[PBEsol] TaW₄Ge₂Si₈ in I4/mmm, tetragonal, germanium-site gallium, 12.5% Ga doping: D(E) averaged from about 0.4 eV below to about 0.4 eV above EF = 0.187 states/eV per atom
[LDA] Ga₃AlN₃P in Pm, monoclinic, neutral native nitrogen interstitial, 32-site supercell (remark: doubtful): total spin magnetic moment of the cell = 0.480 μ_B, largest atomic spin magnetic moment = 0.071 μ_B
[PBEsol] Pb₄SnS₃Se₂ in Cm, monoclinic, (010) surface, film thickness 6.3 Å: CBM depth below vacuum = 3.98 eV
[SevenNet-l3i5 (machine-learned potential)] Ti₄N₂PSb in P-6m2, hexagonal, phosphorus-site carbon, 1 in every 4 substituted: substitution energy E_sub = 1.75 eV
[r²SCAN+SOC] ceria (CeO₂) in Fm-3m, cubic, (111) surface, film thickness 6.2 Å: E_vac − E_VBM = 6.47 eV; vs experiment: CeO2 (Fm-3m): ionisation energy = 7.7 eV (film, (111) face, photoelectron spectroscopy)
[HSE06] beta-MgMoO₄ (remark: doubtful: it includes the strain energy of another functional's geometry): E_f = -2.36 eV atom⁻¹; vs experiment: formation enthalpy = -329.9 kcal/mol (298 K)
[PBEsol] SnTaNbO₆ in Cm, monoclinic, neutral oxygen vacancy (site 6 of 6), 27-site supercell: calculated E_gap (HOMO-LUMO) = 0.545 eV
[HISS] Al5P3As2 in Cm, (010) surface, 3.9 Å film: E_vac − E_VBM = 6.66 eV
[HSE06] BaMg2Au, (001) film, about 13 Å thick (on the ordered crystal's own axes), with In for the outermost Mg: calculated E_gap = 0.00 eV
[PBEsol+DMFT] PtNi₈ in I4/mmm, tetragonal, (100) surface, film thickness 7.5 Å: largest paramagnetic-state d-shell local moment at long times = 0.685 μ_B, largest unscreened (instantaneous) d-shell local moment = 1.050 μ_B, quasiparticle mass enhancement factor m*/mb = 2.899
[HISS] Ta4Al2CN in P-3m1, (11-20) surface, 4.5 Å film (remark: doubtful: it includes the strain energy of another functional's geometry): specific surface energy = 2.70 J m⁻²
[PET-OMAD-S (machine-learned potential)] LaAuAlGa₅ in P4mm, tetragonal: mean atomic volume = 19.5 A^3/atom
[r²SCAN] Li₂Cd₂Ti in P4/m, tetragonal (remark: doubtful): E_f = -0.02 eV atom⁻¹
[HSE06] BiSb₃O₂S₄ in Cm, monoclinic: calculated E_gap = 2.09 eV
[HSE06] RbAuO in I4/mmm, tetragonal: mean atomic volume = 24.7 A^3/atom
[PBEsol] BaTiO3 in C2/m, (001) surface, 6.0 Å film: specific surface energy = 0.77 J m⁻²
[BLYP] ScAu5 in C2/m, (010) surface, 8.1 Å film: D(E) averaged from about 0.2 eV below to about 0.2 eV above EF = 0.510 states/eV per atom
[HISS] TiHg in P4/mmm, tetragonal, (110) surface, film thickness 12.7 Å: E_vac − EF = 3.95 eV
[r²SCAN+SOC] Sc3GeN in P4/mbm, (100) surface, 12.2 Å film: E_vac − EF = 2.62 eV
[r²SCAN+D3(BJ)-ATM] double perovskite CaHe₂ZrF₆: E_f = -3.30 eV atom⁻¹
[PBEsol] Zr₅W in P-1, triclinic: D(E) averaged from about 0.4 eV below to about 0.4 eV above EF = 1.332 states/eV per atom
[HSE06+D3(BJ)] BiGaSnTe in R3m, rhombohedral, free-standing 2D crystal, 1 layer thick (remark: doubtful): CBM depth below vacuum = 3.67 eV
[PET-OMat-S (machine-learned potential)] ordered In₂Si₀.₅Ge₀.₅S₅ in P1, triclinic: bulk elastic modulus = 17 GPa
[HSE06] Fr3FeF6 in Fm-3m, (110) surface, 6.8 Å film: average nearest-neighbour interatomic distance = 2.244 Å, height difference between the highest and lowest nuclei in the film = 5.033 Å, shortest interatomic distance = 1.900 Å
[BEEF-vdW] ilmenite-type CdSnO₃, tin-site rhodium, 1 in every 8 substituted: total spin magnetic moment of the cell = 0.999 μ_B, largest atomic spin magnetic moment = 0.579 μ_B
[r²SCAN] ordered BaZr₀.₅Ti₀.₅O₃ in Fm-3m, cubic, neutral zirconium antisite on the titanium site, 40-site supercell: mean radial shift ⟨Δr⟩ of the defect's first neighbours (negative if inward) = 0.070 Å, maximum host-atom displacement Δr_max = 0.070 Å
[LDA] Ga6AlP5As2 in Cm, neutral P vacancy (site 5 of 5), 42-atom cell, from the pure elements (remark: doubtful: it includes the strain energy of another functional's geometry): energy of formation = 4.00 eV
[PBEsol] Y₂ZnAl in Fm-3m, cubic, neutral yttrium vacancy, 32-atom cell, μi = μi(pure element): energy of formation = 2.55 eV
[LDA] Ti₂WB₂ in P4/mbm, tetragonal, (100) surface, film thickness 12.0 Å (remark: doubtful: it includes the strain energy of another functional's geometry): specific surface energy = 3.79 J m⁻²
[r²SCAN] Ti₄WIn₃ in P4/mmm, tetragonal, neutral indium antisite on the tungsten site, 32-site supercell: mean radial shift ⟨Δr⟩ of the defect's first neighbours (negative if inward) = 0.123 Å, maximum host-atom displacement Δr_max = 0.143 Å
[HSE03] RbInPo in Cmcm, orthorhombic, (110) surface, film thickness 8.9 Å: calculated lowest direct bandgap = 0.579 eV
[PBEsol+DMFT] IrPt₄Ni₅ in P4/mmm, tetragonal, platinum-site palladium (site 2 of 2), 6.25% Pd doping: largest paramagnetic-state d-shell local moment at long times = 0.316 μ_B, largest unscreened (instantaneous) d-shell local moment = 1.070 μ_B